| formula | space group | case | theory | result | lab value |
|---|---|---|---|---|---|
| SrPtO3 | P6322 | - | evGW0@r2SCAN | theoretical minimum vertical band gap 4.822 eV | - |
| rubidium chromium selenide (RbCrSe2) | C2/c, no. 15 | - | DFT (PBEsol) | highest spin magnetic moment among all atomic sites 1.564 μ_B | - |
| zinc telluride (ZnTe) | Pnma, no. 62 | - | DFT (PBEsol) | volume 29.3 Å^3/atom | ZnTe (F-43m): volume = 28.08 Å³/atom (diffraction) |
| AsTe | Fm-3m, no. 225 | - | DFT (PBEsol) | volume 25.0 Å^3/atom | - |
| ruthenium rhodium phosphide (RuRhP) | F-43m, no. 216 | - | WC | theoretical band gap E_g 0.00 eV | - |
| Cu2CdO4 | I41/a | - | HSE06 hybrid DFT | theoretical minimum vertical band gap 1.679 eV | - |
| strontium zinc arsenide (Sr2Zn2As3) | C2/m, no. 12 | - | r2SCAN meta-GGA | theoretical minimum vertical band gap 0.396 eV | - |
| Ca2Rh3Pt | R-3m | at 5 GPa | r2SCAN-L | theoretical band gap E_g 0.00 eV | - |
| Rb2NbSeCl5 | I4mm, no. 107 | - | PBEsol+U | theoretical band gap E_g 1.59 eV | - |
| ZrMn2Cu3 | P4/mmm | - | DFT (PBEsol) | mass density 7.889 g/cm³; mean distance to the closest neighbouring atom 2.567 Å; lattice parameter a 2.998 Å; c-axis lattice parameter 9.175 Å; average first-shell bond length around the Cu site 2.743 Å | - |
| C8H7NO2 | P2_1, no. 4 | - | r2SCAN meta-GGA | CBM effective mass 4.11 m0 | - |
| lead molybdenum fluoride (PbMoF6) | P312, no. 149 | [0001] axis strained by +3%, remaining dimensions unchanged | HSE06 hybrid DFT | mean distance to the closest neighbouring atom 2.031 Å; shortest F nearest-neighbour distance 1.963 Å; longest F bond length in the first coordination shell 1.963 Å | - |